Computed values

eta-AuSn4 (#68) was studied in PBE, where its lattice constant a equals 6.608 Å, its lattice constant b equals 11.98 Å, its lattice constant c equals 6.659 Å, its density equals 8.465 g/cm³ and its mean distance to the nearest neighbour equals 2.913 Å. When it is measured, a = 6.516 Å (298 K, Bond X-ray diffractometry, on the paper's own axes). When AuSn4 (Aea2) is measured, the density is 8.931 g/cm³ (297.8 K, specific gravity of alloy at this composition).